* Si6C5Ge [P31m], neutral Si vacancy (V(Si)) (site 3 of 3), 36-atom simulation cell, with respect to the elemental phases: GGA-PBE E_f 2.7 eV
* PbBrI [P3m1], sheet, thickness 1 layer: GLLB-SC calculated lowest direct bandgap 4.957 eV
* TiNbC [P3m1]: PET-OMAD-S (machine-learned potential) E_form -0.6 eV per atom
* Pt3In2(0001) surface [P63/mmc], 6.9 Å thin film: r²SCAN (remark: doubtful: it includes the strain energy of another functional's geometry) E_surf 1.0 J/m^2
* TiGeSi(001) surface [C2/c], 8.6 Å thin film: GGA-PBEsol E_surf 1.9 J/m^2
* zinc-blende SiC(110) surface, H-terminated 4.6 Å slab: r²SCAN ionisation energy 5.4 eV
* CoNiSi4 [R-3m], In-for-Si substitution (In(Si)) (4-fold site), site fraction 1/16: GGA-PBEsol unit cell dimension a 3.809 Å, lattice constant c 18.71 Å, average nearest-neighbor distance at the 4-coordinate dopant site 2.446 Å, atomic volume change ΔΩ/Ω0 3.216 %
* InGaAs2 [Amm2], neutral Ga antisite on the In site (Ga(In)) (site 3 of 3), 32 atoms per supercell: rSCAN calculated maximum gap around the Fermi energy 0.247 eV, calculated HOMO-LUMO gap 0.247 eV [experiment: Ga0.5In0.5As (alloy): band gap 0.8 eV (polycrystal, 100 K, direct, n = 5e16 to 2.5e18 cm-3, photoconductivity)]
* Ba3Sr3Pb2O2 [P-4m2]: GGA-PBEsol calculated HOMO-LUMO gap 0.000 eV
* TiVSi2 [Cmmm]: PET-OMat-S (machine-learned potential) bulk modulus K 145 GPa
* SnGe2Si7C2 [Cm]: PET-OMat-S (machine-learned potential) mean atomic volume 18 Å^3/atom
* HfZr3O8 [Pmm2], Sc-for-Zr substitution (Sc(Zr)) (site 2 of 2), site fraction 1/6: GGA-PBE (remark: doubtful) net spin magnetic moment per cell 0.323 μB, maximum site-projected spin moment 0.026 μB
* InGaAlAs3 [P3m1], (11-20) surface, 6.2 Å film: GGA-PBE (remark: doubtful: it includes the strain energy of another functional's geometry) E_surf 0.6 J/m^2
* NiFe, (110) film, parent-cubic {100} orientation, with a thickness of about 9 Å: GGA-PBE work function 4.6 eV
* SrCuOS [Pm], As-for-S substitution (As(S)) (next to 1 Cu), site fraction 1/8: DFT-LDA substitutional energy 1.1 eV
* Sc2InN3 [C2/m], neutral In vacancy (V(In)), 36 atoms per supercell: GGA-PBE (remark: doubtful) net spin magnetic moment per cell 0.400 μB, maximum site-projected spin moment 0.098 μB
* MgZn3S3Se [R3m], neutral Zn vacancy (V(Zn)) (next to 3 S and 1 Se), 32 atoms per supercell: GGA-PBEsol (remark: doubtful) net spin magnetic moment per cell 0.143 μB, maximum site-projected spin moment 0.033 μB
* Cu3Al5 [Pmm2]: GGA-PBE DOS within ~0.4 eV of EF 0.334 states/eV per atom
* InGa2AlSb4 [P3m1]: PET-MAD-S 1.6+D3(BJ) (machine-learned potential) mean atomic volume 30 Å^3/atom
* α-Mg3Sb2, Ga-for-Mg substitution (Ga(Mg)) (7-fold site), site fraction 1/27: PBEsol+D3(BJ)-ATM calculated HOMO-LUMO gap 0.000 eV
* Fe2O3 [R-3c], (0001) surface, 8.8 Å film: GGA-PBEsol calculated bandgap 0.0 eV [experiment: bulk Fe2O3 (hematite (corundum type), R-3c): band gap 2.0 eV (literature experiment)]
* CoPdGe2 [Pmn21], (100) surface, 5.1 Å film: GGA-PBEsol work function 4.6 eV
* alpha-MgPd3 [I4/mmm], Cd substituting for Pd (site 1 of 3), 16.7% Cd: r²SCAN DOS within ~0.4 eV of EF 0.293 states/eV per atom
* HfGeO4 [Cmmm]: DFT-LDA mean atomic volume 11 Å^3/atom [experiment: HfGeO4 (I41/a): volume 10.34 Å³/atom (diffraction)]